Calculated properties

rhombohedral BeK<sub>2</sub>P<sub>2</sub>Rb<sub>2</sub> (R-3m, rhombohedral) by LDA => ΔH<sub>f</sub> -0.39 eV per atom
rhombohedral PtSe (R3m, rhombohedral), +3% equibiaxial strain in (0001), other strain components zero by PBEsol (remark: without LO-TO splitting) => highest optical phonon frequency at Γ 207 cm⁻¹
Ba2Mg4P2SbAs (I4mm) by r²SCAN => harmonic average of the effective mass of holes over crystal directions 0.516 mₑ
orthorhombic Al<sub>2</sub>GaN<sub>3</sub> (Imm2, orthorhombic) by PBEsol (remark: without LO-TO splitting) => highest optical phonon frequency at Γ 715 cm⁻¹
orthorhombic B<sub>2</sub>FeMn (Amm2, orthorhombic), +4.5% equibiaxial strain in (001), other strain components zero by HISS => total magnetic moment per atom 1.47 μB per atom; vs experiment: unstrained B2FeMn (alloy, Pnma): saturation moment per atom = 0.6816 μB (magnetometry)
Hf4AgN2S (P-6m2) by BEEF-vdW => density of electronic states g(E) within roughly 0.2 eV on either side of the Fermi level 0.478 states/eV per atom
cubic BeHg<sub>3</sub>Te<sub>4</sub> (P-43m, cubic) by r²SCAN => ρ 7.321 g/cc, mean distance to the closest neighbouring atom 2.620 Å, lattice parameter a 6.335 Å, ⟨d⟩ from the Be site to its 4 NNs 2.490 Å
tetragonal Ba<sub>3</sub>MgN<sub>2</sub>O (P4/mmm, tetragonal) by evGW0@r2SCAN => calculated smallest valence-to-conduction band gap at the same k-point 0.783 eV
VPtSi (Pnma) by r²SCAN (remark: not the ground state) => ρ 10.76 g/cc, mean distance to the closest neighbouring atom 2.405 Å, lattice parameter a 6.133 Å, length of lattice vector b 3.825 Å, c 7.213 Å, ⟨d⟩ from the V site to its 15 NNs 2.896 Å; vs experiment: a = 6.172, b = 3.81, c = 7.218 Å (powder XRD, on the paper's own axes)
Na2Cu2ZrSe4 (C2/m) by r²SCAN => ΔH<sub>f</sub> -1.09 eV per atom
rutile-type ruthenium dioxide, +3% equibiaxial strain in (110), other strain components zero by r²SCAN (remark: without LO-TO splitting) => highest optical phonon frequency at Γ 656 cm⁻¹; vs experiment: unstrained RuO2 (rutile, P42/mnm): highest zone-centre phonon = 716 cm⁻¹ (single crystal, B2g, highest of Raman-active modes only, Raman scattering)
rhombohedral Nb<sub>5</sub>W<sub>3</sub> (R32, rhombohedral) by r²SCAN (remark: doubtful) => enthalpy of mixing ΔH<sub>mix</sub> with respect to pure Pm-3n tungsten and Pm-3n niobium 52.77 meV/atom